First-principles data

Compound; Space group; System; Theory; Remark; Result; experiment
NbZr2Ta5Si4; Cmm2; -; LDA; doubtful: it includes the strain energy of another functional's geometry; formation energy -0.62 eV atom⁻¹; -
CsCl-type TiRu; -; +1.6% (110) biaxial strain; PBEsol; -; "density of states N(E) averaged over approximately EF ± 0.2 eV 0.269 states/eV per atom; Fermi velocity averaged over the Fermi surface 6.467 10⁵ m/s; E(ε) − E(0) 8.129 meV per atom; mean in-plane stress (negative in compression) 5.644 GPa"; -
ZrTa2MoSi8; C222; -; PBEsol; -; density of states N(E) averaged over approximately EF ± 0.4 eV 0.370 states/eV per atom; -
Fe₄Co₅Pt; Cmmm; -; PET-OMat-S (machine-learned potential); -; formation energy 0.04 eV atom⁻¹; -
SnSSe; P3m1; lattice parameters set to GeSSe values; MACE-MPA-0+D3(BJ) (machine-learned potential); -; "shear modulus (VRH average) 25.77 GPa; Hill Young's modulus EH 68.22 GPa; elastic modulus C11 176.2 GPa; elastic modulus C12 88.20 GPa; elastic modulus C13 20.48 GPa; elastic modulus C33 67.64 GPa"; -
ordered Zr₀.₅Ti₀.₅MoSi₂; Pmm2; -; r2SCAN; -; volume per atom 15.8 Å3/atom; -
Zr₃Ti₂Ge₃; P6₃/mcm; -; revTPSS; doubtful: it includes the strain energy of another functional's geometry; formation energy -0.94 eV atom⁻¹; -
NaBeAs; P6₃/mmc; initialized in the P63mc phase; AM05; -; structural energy difference relative to the P63/mmc form -0.04 meV per atom; -
CuAl₅; R3̄c; -; PBE; -; "mass density 3.482 g/cm³; mean distance to the closest neighbouring atom 2.803 Å; lattice parameter a 4.888 Å; lattice parameter c 27.44 Å; average distance from the Cu site to its 12 nearest neighbors 2.812 Å"; -
NbCrZn₄; P6₃/mmc; -; PBE; -; "lattice parameter a 5.013 Å; lattice parameter c 16.29 Å"; -
In4Al2As3Sb3; P3m1; +1.6% uniaxial strain along [11-20]; PBEsol; -; "E(ε) − E(0) 1.412 meV per atom; uniaxial stress (tension positive) 1.026 GPa"; -
InAs; -; -0.75% uniaxial strain parallel to [111]; LDA; -; calculated E_gap 0.00 eV; unstrained InAs (F-43m): band gap = 0.35 eV (298 K)
CrTaS4; P-6m2; +4.5% biaxial strain in the (0001) plane; rev-vdW-DF2; -; volume per atom 19.0 Å3/atom; -
InGa3Sb4; Pm; -; PBE; -; bulk elastic modulus 42 GPa; -
Ru₂CoNi; P3m1; -; PET-OMat-S (machine-learned potential); -; volume per atom 12.5 Å3/atom; -
La₃Ni₂B₂N₃; I4/mmm; -2.4% (001) biaxial strain; r2SCAN; -; "lattice parameter a 3.667 Å; lattice parameter c 20.46 Å; mass density 7.216 g/cm³; mean distance to the closest neighbouring atom 2.042 Å; minimum distance from La to its nearest neighbors 2.583 Å; distance from lanthanum to the furthest atom in its first coordination sphere 2.647 Å"; "unstrained La3Ni2B2N3 (I4/mmm): a = 3.73, c = 20.67 Å (diffraction); unstrained La3Ni2B2N3 (tetragonal, I4/mmm): density = 6.942 g/cm³ (calculated from X-ray cell)"
Ni6GeO8; P63mc; -; PBE+U; -; "lattice parameter a 7.022 Å; lattice parameter c 11.25 Å"; -
EuH2; Pnma; +1.5% biaxial strain in the (001) plane; PBEsol; -; volume per atom 12.6 Å3/atom; unstrained EuH2 (Pnma): volume = 14.20 Å³/atom (diffraction)
β-Ga₂Se₃; Cc; -; HSE06@PBE; -; calculated E_gap 1.81 eV; band gap = 1.98 eV (β, 300 K, electrical)
FeCo₂; C2/m; -; PBEsol; -; volume per atom 10.7 Å3/atom; -
ordered Hf₀.₇₅Zr₀.₂₅O₂; Amm2; -; PBEsol; -; volume per atom 10.9 Å3/atom; -
Mg₃PAs; Pmm2; +1% (001) biaxial strain; PW91; -; calculated E_gap 1.17 eV; -
TiSiO₄; Cmmm; -; mBJ; -; orientationally averaged effective hole mass (harmonic average) 1.865 m_e; -
RuNiCuAl₃; Cmcm; -; LDA; -; volume per atom 12.5 Å3/atom; -
Sc₂In₃GaN₆; Cm; biaxially strained by +2.4% in the (001) plane, cell otherwise fixed; PET-MAD-S 1.6 (machine-learned potential); -; "E(ε) − E(0) 17.93 meV per atom; mean in-plane stress (negative in compression) 9.608 GPa"; -
Sc5CoSb3; P63/mcm; -; MACE-MPA-0 (machine-learned potential); -; "shear modulus (VRH average) 34.74 GPa; Hill Young's modulus EH 89.07 GPa; elastic modulus C11 134.6 GPa; elastic modulus C12 60.49 GPa; elastic modulus C13 35.51 GPa; elastic modulus C33 96.68 GPa"; -
ordered PbZr₀.₅Ti₀.₅O₃; P4mm; -; PBEsol+U; -; calculated smallest valence-to-conduction band gap at the same k-point 2.803 eV; -
HfS₃; P2₁/m; -; PBE+D3(BJ); -; "mass density 5.746 g/cm³; mean distance to the closest neighbouring atom 2.333 Å; lattice parameter a 5.045 Å; b-axis lattice constant 3.573 Å; lattice parameter c 8.876 Å; conventional-cell β 97.12 deg"; density = 5.7 g/cm³, a = 5.114, b = 3.608, c = 8.974 Å (monoclinic ZrSe3-type, powder XRD, on the paper's own axes)
H₄NiO₂Cl₂; C2/m; -; PBE; -; volume per atom 12.6 Å3/atom; -
Li₂PbTiO₄; I4̄m2; pressure: 4 GPa; PBE; -; "lattice parameter a 4.093 Å; lattice parameter c 11.71 Å; mass density 5.635 g/cm³; mean distance to the closest neighbouring atom 2.067 Å; minimum distance from Ti to its nearest neighbors 1.953 Å; distance from titanium to the furthest atom in its first coordination sphere 2.047 Å"; -
Pd₃Ni₄Ge₄Si; I4mm; -1% (001) biaxial strain; WC; -; volume per atom 13.6 Å3/atom; -
HfTi₂TaSi₄; Pmmm; pressure: 4 GPa; MACE-MPA-0 (machine-learned potential); -; volume per atom 15.1 Å3/atom; -